Simulation summary

HfS3 (space group P21/m), +1.5% uniaxial strain along [100] by rev-vdW-DF2 → calculated minimum direct band gap 1.145 eV [experimental value: HfS3 (monoclinic ZrSe3-type, P21/m): smallest direct gap 2.3 eV (nanostructure, UV-vis-NIR absorption)]
ScHI2 (space group R3m), [1-100], [0001] shear strain component = +4.5% by HSE03 → calculated minimum direct band gap 3.115 eV, hole effective mass mh* harmonically averaged over directions 0.819 m_0
Ge4SeTe3 (space group Pm) by LDA → calculated minimum direct band gap 0.267 eV
C4H6N4O3S2 (space group P-1), P = 3 GPa by LDA → calculated minimum direct band gap 3.199 eV
SnZnO2 (space group P21/m), P = 5 GPa by HSE06@PBE (remark: doubtful) → calculated minimum direct band gap 1.869 eV
HfMnRhGe (space group F-43m) by HSE06 → calculated minimum direct band gap 1.474 eV, G_Hill 109.6 GPa, VRH-averaged elastic modulus E 279.2 GPa, elastic stiffness c11 349.0 GPa, elastic stiffness c12 134.8 GPa, elastic stiffness c44 111.2 GPa
Ba2ZnBi2 (space group Cmc21), constrained to the Ba2CdBi2 lattice by HSE06 → calculated minimum direct band gap 0.278 eV
SiGe5N8 (space group Pm) by evGW0@r²SCAN → calculated minimum direct band gap 4.837 eV
CuGa2PS2 (space group I-4m2), uniaxial strain ε = +4.5% along [001] by r2SCAN → calculated minimum direct band gap 0.837 eV
Ga4Al3InAs6Sb2 (space group Cm) by HSE06 → calculated minimum direct band gap 0.960 eV, hole effective mass mh* harmonically averaged over directions 0.175 m_0
bismuth scandate (space group R3m) by B3LYP → calculated minimum direct band gap 3.122 eV
CaK2I4 (space group C2/m), constrained to the CaTl2I4 lattice by HSE06 → calculated minimum direct band gap 4.661 eV
Lu3Ta2N5O2 (space group I4/mmm) by HSE06 → calculated minimum direct band gap 1.421 eV
villiaumite (sodium fluoride), +1.6% biaxial strain in (001), no Poisson relaxation by GW (G0W0@LDA) → calculated minimum direct band gap 10.89 eV [experimental value: unstrained NaF (Fm-3m): band gap 11.5 eV (approximate)]
AuScO2 (space group R-3m) by HSE06 → calculated minimum direct band gap 2.952 eV, hole effective mass mh* harmonically averaged over directions 0.397 m_0
AlSnTe3 (space group P-31m) by rev-vdW-DF2 → calculated minimum direct band gap 0.567 eV